First-principles data

crystal  space group  case  theory  result  experiment
Ba4SnS5  I4, #79  -  G0W0@r2SCAN  minimum direct band gap Eg (G0W0 on r2SCAN) 3.51 eV; r2SCAN-based G0W0 direct–fundamental gap difference 0.38 eV  -
NiFeO(PO4)  C2/c, #15  element: Ni  PBEsol+U+V (U and V by linear response)  largest magnetic moment on any atom calculated with PBEsol+U+V 3.91 μ_B  -
BaCo4S4  Cmmm  -  r2SCAN  enthalpy of formation -0.82 eV per atom  -
K3Ca2Y3Se8  Pm, #6  gap: HSE06, wavelength: 589, thickness: 500  r2SCAN+rVV10 with independent particles and HSE06's gap, at 589 nm  n at 589 nm (for ħω < direct Eg) 2.41; refractive-index anisotropy Δn at 589 nm (when below the direct energy gap) 0.090  -
double perovskite barium yttrium ruthenate  -  -  r2SCAN  calculated density 6.39 g/cc; energy relative to competing phases -71 meV per atom; cohesive energy (E_coh) 5.91 eV per atom  -
GdMgCu  P-62m, #189  -  r2SCAN  enthalpy of formation -0.17 eV per atom  -
Ag2CoSe2  Ibam, #72  element: Co  r2SCAN+U+V  mean Hubbard parameter U from r2SCAN linear-response calculations 5.25 eV; average metal–ligand intersite Hubbard V from linear response (r2SCAN) 0.16 eV  -
Zr3Zn  Pm-3m  -  PBE  calculated E_gap 0.00 eV  -
LiHo(CN2)2  C2/c, #15  -  r2SCAN+rVV10  enthalpy of formation -0.86 eV per atom  -
BaZrN2  P4/nmm, #129  -  HSE06  calculated Eg^dir 2.07 eV  smallest direct gap = 1.99 eV (298 K, diffuse reflectance)
Tl2MnO4  C2/m, #12  -  r2SCAN+rVV10  maximum local moment m_max 0.90 μ_B; saturation magnetisation μ_0M_s 0.10 T; absolute value of the spin polarization at EF 100 %; min(E_non-FM) − EFM 19 meV per magnetic atom  -
Cs2MnCl6  Fm-3m, #225  -  r2SCAN+U  calculated density 3.24 g/cc; energy relative to competing phases -44 meV per atom  -
Gd2RhPd3Sn2  P-4m2, #115  -  PBE  magnetic moment 0.00 μ_B/atom  -
RbVF6  Fm-3m, #225  -  r2SCAN  average volume per atom 24.3 Å^3/atom  -
LiCuFeS2  P2_1/m, #11  -  r2SCAN  enthalpy of formation -0.74 eV per atom  -
Sr3Lu4O9  C2/m  -  r2SCANh  average volume per atom 14.4 Å^3/atom  -
CoBe3  Pm-3m, #221  -  r2SCAN  calculated density 4.27 g/cc; energy relative to competing phases 53 meV per atom; cohesive energy (E_coh) 4.20 eV per atom; DOS at the Fermi level 0.44 per eV per atom  -
Mn2FeBe3  P-3m1  -  r2SCAN  average volume per atom 9.8 Å^3/atom  -
LiZn4N3  Imm2, #44  -  r2SCAN  calculated density 5.87 g/cc; energy relative to competing phases 96 meV per atom; cohesive energy (E_coh) 2.80 eV per atom  -
lithium metasilicate (Li2SiO3)  Cc, #9  -  r2SCAN  magnetic moment 0.00 μ_B/atom  -
Cs3Rb2Ca2Cl9  I4/mmm, #139  -  r2SCAN+rVV10  calculated density 2.86 g/cc; energy relative to competing phases 36 meV per atom; cohesive energy (E_coh) 3.77 eV per atom  -
MoPt2Zn  P4/mmm, #123  NM calculation  r2SCAN  K0 237 GPa  -
ZrMnCoIr  F-43m, #216  -  r2SCAN  maximum local moment m_max 3.87 μ_B; saturation magnetisation μ_0M_s 0.98 T; absolute value of the spin polarization at EF 52 %; min(E_non-FM) − EFM 131 meV per magnetic atom  -
NaLa2(CO3)3F  P-6m2, #187  -  r2SCAN  enthalpy of formation -2.55 eV per atom  -